Calculated properties

1. TiCuTlTe$_3$(010) surface in P2$_1$/m, 3.9 Å thick layer: HSEsol calculated band gap 1.73 eV
2. Na4AgI5 in R-3m, (11-20) surface, 4.5 Å film: HSE12 valence band maximum below the vacuum level 6.38 eV
3. Al$_2$Ga$_2$P$_3$As in P3m1, neutral P on the Al site (PAl) (next to 4 P), 32 atoms per supercell, pure elements as reference: OFR2 (remark: doubtful: it includes the strain energy of another functional's geometry) E$_f$ 2.96 eV
4. CdI2-type SiS$_2$, 2D form, 1-layer: HISS valence band maximum below the vacuum level 7.42 eV
5. Cu$_2$La$_2$Mg in P4/mbm: PBEsol atomic volume 23.6 Å³/atom [experimental value: volume = 24.86 Å³/atom (diffraction)]
6. Ca4H2F2BrCl3 in Fmm2: r2SCAN+D3(BJ) (remark: doubtful) directional harmonic mean hole mass ⟨1/m$_h$*⟩⁻¹ 1.303 m₀
7. ZnCd$_2$MgTe$_4$ in Pm, Al substituting for Zn (AlZn), 1 out of 4: r²SCAN (remark: doubtful) energy of substitution 1.14 eV
8. Al$_2$Ga$_4$AsSb$_5$ in P1, neutral Sb on the Al site (SbAl) (site 2 of 2), 36 atoms per supercell, pure elements as reference: r²SCAN E$_f$ 2.19 eV
9. Cu$_2$P(111) surface in Fm$\bar{3}$m, 6.2 Å thick layer: HSE06 (remark: doubtful: it includes the strain energy of another functional's geometry) surface energy 0.82 J/m^2
10. Au$_2$PdHf(001) surface in Pmmn, 5.0 Å thick layer: PET-OMat-S (machine-learned potential) surface energy 1.08 J/m^2
11. Cs2TlVSe4 in I-42m, Pb substituting for Tl, 1 in 4: HSE06 calculated E$_{gap}$ (HOMO-LUMO) 1.020 eV, total spin magnetic moment of the cell 1 μB, maximum site-projected spin moment 0.866 μB
12. Cu$_2$GeTe$_3$ in Cm, Zn substituting for Ge (ZnGe), 1 out of 5: HSE06 (remark: doubtful: it includes the strain energy of another functional's geometry) energy of substitution -0.44 eV